{"compound": "CsAuTeO5", "space_group": "#12", "method": "r²SCAN", "net magnetic moment μ [Bohr magnetons per atom]": 0.00}
{"compound": "PuNi5H6", "space_group": "#156", "method": "r²SCAN", "net magnetic moment μ [Bohr magnetons per atom]": 0.57}
{"compound": "Fe3Co3SiP2", "space_group": "#189", "method": "r²SCAN", "highest magnetic moment on any atom [Bohr magnetons]": 2.51, "μ_0M [T]": 0.99, "absolute value of the spin polarization at E_F [%]": 9, "energy change from FM to the most stable non-FM ordering [meV per magnetic atom]": 66}
{"compound": "RbAl(SeO4)2", "space_group": "#12", "method": "r²SCAN", "ρ [g/cm³]": 3.45, "energy relative to competing phases [meV/atom]": 87, "atomization energy per atom [eV per atom]": 4.09}
{"compound": "Ca2Fe3O8", "space_group": "#12", "method": "r²SCAN", "highest magnetic moment on any atom [Bohr magnetons]": 3.02, "μ_0M [T]": 0.00, "energy change from FM to the most stable non-FM ordering [meV per magnetic atom]": -117}
{"compound": "KHg2InO4", "space_group": "#10", "method": "r²SCAN", "ρ [g/cm³]": 7.17, "energy relative to competing phases [meV/atom]": 36, "atomization energy per atom [eV per atom]": 3.02}
{"compound": "Co2PdPt", "space_group": "I-4", "method": "r²SCAN", "V/N [Å3/atom]": 13.2}
{"compound": "FeGa3O6", "space_group": "#6", "method": "HSE", "calculated minimum direct band gap [eV]": 3.47, "experimental value": "Ga1.5Fe0.5O3 (alloy, C2/m): smallest direct gap = 3.68 eV (film, doped, optical transmission)"}
{"compound": "Eu2O2S", "space_group": "P-3m1", "method": "r²SCAN+rVV10", "E_f [eV per atom]": -2.91}
{"compound": "NaTe", "space_group": "#229", "method": "GGA-PBE", "E_f [eV per atom]": -0.51, "experimental value": "NaTe (phase not stated): formation enthalpy = -41.4 kcal/mol (298 K)"}
{"compound": "Gd2PdN2", "space_group": "I4/mmm", "method": "r²SCAN", "V/N [Å3/atom]": 15.6}
{"compound": "LiCoTiNbO6", "space_group": "#146", "method": "r²SCAN+U", "V/N [Å3/atom]": 10.5}
{"compound": "InTaN2", "space_group": "#122", "method": "r²SCAN", "ρ [g/cm³]": 7.23, "atomization energy per atom [eV per atom]": 5.54}
{"compound": "PtBr4", "space_group": "#14", "method": "r²SCAN+rVV10", "net magnetic moment μ [Bohr magnetons per atom]": 0.00}
{"compound": "CdAsO2Cl", "space_group": "#1", "method": "HSE06+D3", "static relative permittivity": 9.6}
{"compound": "BaSbF", "space_group": "#62", "method": "r²SCAN+rVV10", "V/N [Å3/atom]": 28.8}
{"compound": "KMnCl3", "space_group": "P4/mbm", "method": "r²SCAN+U fit to orders", "magnon bandwidth W from a fit to the energies of magnetic configurations [meV]": 13, "paramagnetic Curie temperature θ_p by total-energy mapping of magnetic orders [K]": -146, "spin-wave speed c from a spin model fitted to the energies of magnetic orderings [km s⁻¹]": 5.9, "T_N^MF (total-energy mapping) [K]": 123, "experimental value": "KMnCl3 (tetragonal): Curie-Weiss temperature = -122 K"}
{"compound": "PdCl2", "space_group": "#66", "method": "HSE", "calculated minimum direct band gap [eV]": 1.02}
{"compound": "Na2InGaTe4", "space_group": "#82", "method": "r²SCAN", "net magnetic moment μ [Bohr magnetons per atom]": 0.00}
{"compound": "ScF3", "space_group": "Pm-3m", "system": "start: r²SCAN", "method": "G₀W₀@r²SCAN", "G0W0-corrected r2SCAN minimum direct band gap [eV]": 12.20, "direct QP gap minus fundamental QP gap (G_0W_0 from r2SCAN) [eV]": 0.52}
{"compound": "Cs2CaThO4", "space_group": "#10", "method": "r²SCAN", "V/N [Å3/atom]": 19.9}
{"compound": "PH2Cl2", "space_group": "#1", "method": "r²SCAN+D4", "net magnetic moment μ [Bohr magnetons per atom]": 0.00}
{"compound": "double perovskite LiBa2ReO6", "method": "r²SCANh", "V/N [Å3/atom]": 13.3}
{"compound": "Be3P2", "space_group": "#137", "method": "r²SCAN", "V/N [Å3/atom]": 13.2}
{"compound": "RbVMo2O8", "space_group": "#164", "method": "r²SCAN", "ρ [g/cm³]": 3.65, "atomization energy per atom [eV per atom]": 5.59}
{"compound": "Na3BiCdO5", "space_group": "#2", "system": "compare: mixture", "method": "DFT-LDA", "calculated LDA band gap [eV]": 0.99}
{"compound": "Ta3Os5", "space_group": "#139", "method": "GGA-PBE", "ρ [g/cm³]": 19.77, "energy relative to competing phases [meV/atom]": 104, "atomization energy per atom [eV per atom]": 8.40, "electronic density of states at the Fermi level N(E_F) [per eV per atom]": 1.13}
{"compound": "La2Au3Sn6", "space_group": "#107", "method": "r²SCAN", "ρ [g/cm³]": 9.19, "energy relative to competing phases [meV/atom]": 40, "atomization energy per atom [eV per atom]": 3.96, "electronic density of states at the Fermi level N(E_F) [per eV per atom]": 0.42}
{"compound": "Mn3ZnP2", "space_group": "#115", "method": "r²SCAN", "E_f [eV per atom]": -0.35}
{"compound": "Tl4SnSe2S2", "space_group": "Cc", "method": "r²SCAN+rVV10", "E_f [eV per atom]": -0.48}
{"compound": "TlOH", "space_group": "#166", "method": "rev-vdW-DF2", "ρ [g/cm³]": 6.94, "experimental value": "TlOH (phase not stated): density = 7.44 g/cm³ (298 K)"}
{"compound": "LiCd2GaS4", "space_group": "#82", "method": "r²SCANh", "calculated minimum direct band gap [eV]": 3.06, "ρ [g/cm³]": 3.99, "energy relative to competing phases [meV/atom]": 5}